Calculated properties

In experiments on Sn3N4 (Fd-3m), the ionisation energy is 5.9 eV (film). With DFT-r2SCAN, we obtain for spinel Sn3N4 (111) (space group Fd-3m) (a half layer of Sn termination above Sn and 3 N, from the bulk band edges) an ionization energy of 5.7 eV.
With DFT-HSE06, we obtain for Ca2BiO6As (010) (space group Cmc2_1) (2 O termination above OAs, from the bulk band edges) an ionization energy of 7.5 eV.
Calculations on Ru3LuO9 (010) (space group P2_1/m) (0.5 O (out of LuO3) termination above 2 O, from the bulk band edges) with DFT-HSE06 yield an ionization energy of 6.9 eV.
Calculations on Ti3O5 (100) (space group P2/c) (O termination above Ti and O, from the bulk band edges) with r²SCAN+U yield an ionization energy of 4.2 eV.